DFT results

| compound | space group | case | method | remark | result | observed |
|---|---|---|---|---|---|---|
| TiNbSi2(010) slab | Immm | 4.5 Å thin film | vdW-DF2 | doubtful: it includes the strain energy of another functional's geometry | surface energy 0.93 J/m2 | - |
| vacancy-ordered double perovskite rubidium hexachlorostannate(IV) | - | - | PBE0@PBE | - | computed energy band gap 4.63 eV | optical gap = 4.42 eV (powder, diffuse reflectance) |
| Ta2WS6 | Cm | 2D sheet, 1-layer | PBE+D3(BJ) | - | electronic density of states near the Fermi level (within about 0.2 eV) 0.540 states/eV per atom | - |
| FeCo2(0001) slab | P-3m1 | 18.5 Å thin film | PBE | - | average nearest-neighbor distance 2.497 Å; film thickness measured between the outermost atomic centers 16.46 Å; shortest nearest-neighbor distance 2.479 Å | - |
| NiCuZn2 | Pmmm | Co substituting for Cu, under -2.4% of biaxial strain in the (010) plane ({001} on the underlying tetragonal axes), 25% Co | PBE | doubtful: the average over energy may be far from the value at the Fermi level itself, and can even change the other way | electronic density of states near the Fermi level (within about 0.4 eV) 0.426 states/eV per atom | - |
| 2H β-gallium monoselenide | - | - | PBE0@PBE | - | computed direct band gap 2.300 eV | smallest direct gap = 1.97 eV (powder, diffuse reflectance) |
| CdZnSSe | P3m1 | indium-for-zinc substitution (site 3 of 3), 1-in-9 replacement | r2SCAN | doubtful: the moment doesn't fit the electron count, so bands are partly filled on this k-mesh | M_tot per cell 0.778 μB; max. atomic spin moment ms 0.219 μB | - |
| W4MoN5 | Amm2 | sulfur-for-nitrogen substitution (site 3 of 5), 20% S doping | PBEsol | - | electronic density of states near the Fermi level (within about 0.4 eV) 0.509 states/eV per atom | - |
| WZrSb2Cl2 | P-6m2 | - | PBE | - | electronic density of states near the Fermi level (within about 0.4 eV) 0.446 states/eV per atom | - |
| Ag6InSn | Pmm2 | mercury-for-indium substitution, 1-in-4 replacement | LDA | - | electronic density of states near the Fermi level (within about 0.4 eV) 0.311 states/eV per atom | - |
| B2 ScRu | - | - | rSCAN | doubtful | electronic density of states near the Fermi level (within about 0.4 eV) 0.774 states/eV per atom | - |
| AgCuNiSn(110) slab | F-43m | 6.6 Å thin film | PBE | - | average nearest-neighbor distance 2.650 Å; film thickness measured between the outermost atomic centers 4.773 Å; shortest nearest-neighbor distance 2.574 Å | - |